Benchmark for BaNi12B6 (R-3m)

Volume
- calculated, r²SCAN: 10.4 Å³/atom
- calculated, DFT-LDA: 9.93 Å³/atom
- calculated, GGA-PBE: 10.65 Å³/atom
- expt.: 10.65 Å³/atom (diffraction)